Simulation summary

- AgZnPO4 (silver zinc phosphate) (space group No. 173), (11-20) surface plane: r2SCAN meta-GGA (remark: perhaps lowered by a distortion) surface energy per unit area 0.64 J/m²
- Ca2Pt2Pb (space group No. 15), point defect V_Pt^0: r2SCAN meta-GGA change in net magnetic moment per vacancy 0.00 μ_B
- ZrRh (space group No. 63): r2SCAN meta-GGA mean atomic volume 18.1 Å3/atom; vs expt.: ZrRh (Pm-3m): volume 17.89 Å³/atom (diffraction)
- ordered Ga0.5Al1.5O3(001) (space group No. 2): r2SCAN meta-GGA semilocal electron affinity χ = E_vac − E_C 2.35 eV, semilocal IP 7.00 eV